Simulation summary

| compound | space group | case | method | remark | result | experiment |
|---|---|---|---|---|---|---|
| Tl3TaS4 | I-43m | - | r²SCAN+rVV10 | - | cohesive energy 4.25 eV per atom | - |
| B2 ScRh | Pm-3m | - | revTPSS | - | average volume per atom 16.3 Å^3/atom | volume = 16.45 Å³/atom (diffraction) |
| rock-salt NaCl | Fm-3m | - | r²SCANh | - | C33 58.9 GPa; C44 13.7 GPa; C66 13.7 GPa | C44 = 12.8 GPa (B1 rocksalt, 300 K, earlier experiment), C66 = 12.8 GPa (single crystal) |
| monoclinic Mo2S3 | P21/m | - | vdW-DF3-opt2 | - | average volume per atom 16.3 Å^3/atom | volume = 16.48 Å³/atom (diffraction) |
| B1 CaSe | - | - | AM05 | - | average volume per atom 25.5 Å^3/atom | - |
| 2MC-Sb5O7I | - | - | r2SCAN | - | theoretical energy band gap 3.04 eV | optical gap = 3.3 eV (2MC, single crystal, 298 K, optical absorption edge) |
| cubic ScF3 | - | - | r2SCAN | - | lattice parameter a 4.030 angstrom | a = 4.011 Å (cubic ReO3-type, synchrotron X-ray powder diffraction) |
| cubic NaClO3 | - | - | r²SCAN+rVV10 | - | lattice parameter a 6.477 angstrom | a = 6.55 Å (NaClO3 type) |
| rhombohedral NaBO2 | R-3c | - | HSE06 | - | average volume per atom 11.0 Å^3/atom | volume = 11.08 Å³/atom (diffraction) |
| zircon-type GdVO4 | - | - | revPBE | - | bulk elastic modulus 109 GPa | bulk modulus = 114.6 GPa (powder, ultrasonic measurements) |
| orthorhombic KCN | Pmmn | - | HSE06 | - | lattice parameter a 4.241 angstrom; b-axis length 6.179 angstrom; unit cell dimension c 5.299 angstrom | a = 4.192 Å (5 K, neutron powder diffraction, on the paper's own axes) |
| double perovskite Cs2NaFeCl6 | - | - | r2SCAN | - | theoretical minimum vertical gap between the valence and conduction bands 1.68 eV | optical gap = 2.48 eV (at 90 K, by optical absorption, on a single crystal) |
| A15 Nb3Sn | Pm-3n | - | optB88-vdW | - | bulk elastic modulus 166 GPa | bulk modulus = 165 GPa (A15, 35 K, adiabatic) |
| Na2W2O7 | Cmce | - | BLYP | - | lattice parameter a 7.328 angstrom; b-axis length 12.221 angstrom; unit cell dimension c 15.268 angstrom | a = 7.216, b = 11.899, c = 14.716 Å (diffraction, on the paper's own axes) |
| C15 LuFe2 | Fd-3m | - | OFR2 | - | average volume per atom 14.6 Å^3/atom | - |
| FeI2 | P-3m1 | - | vdW-DF3-opt2 | - | lattice parameter a 3.950 angstrom; unit cell dimension c 6.593 angstrom | a = 4.04, c = 6.75 Å (CdI2 type) |
| orthorhombic Sr2Bi2O5 | Pnma | - | r²SCAN+D3 | - | average volume per atom 18.6 Å^3/atom | - |
| monoclinic K3Nb2AsSe11 | Cc | on the r2SCAN+rVV10 structure | HSE06 with spin-orbit coupling | - | theoretical energy band gap 1.91 eV | - |
| Cu3Au-type PdCu3 | - | - | HSE06+D3 | - | enthalpy of formation -0.14 eV per atom | - |
| xenotime TmPO4 | - | - | r²SCAN+D3 | - | C33 408 GPa; C44 89.2 GPa; C66 22.6 GPa | C44 = 67 GPa (zircon, earlier measurement), C66 = 16 GPa (zircon, earlier measurement) |
| tetragonal MnGeP2 | I-42d | - | optB88-vdW | - | theoretical energy band gap 0.37 eV | - |
| rock-salt TmTe | - | 4f electrons in the valence | r²SCANh | - | enthalpy of formation -1.79 eV per atom | - |
| orthorhombic CsVO3 | Pbcm | - | PBE | it relaxed far from the starting structure | lattice parameter a 5.952 angstrom; b-axis length 13.405 angstrom; unit cell dimension c 5.743 angstrom | a = 5.393, b = 12.249, c = 5.786 Å (diffraction, on the paper's own axes) |
| monoclinic LiCrGe2O6 | P21/c | - | AM05 | - | lattice parameter a 9.590 angstrom; b-axis length 8.705 angstrom; unit cell dimension c 5.340 angstrom; lattice angle β 102.98 ° | a = 9.792, b = 8.715, c = 5.335 Å (monoclinic pyroxene, low-temperature, 2 K, neutron powder diffraction, on the paper's own axes) |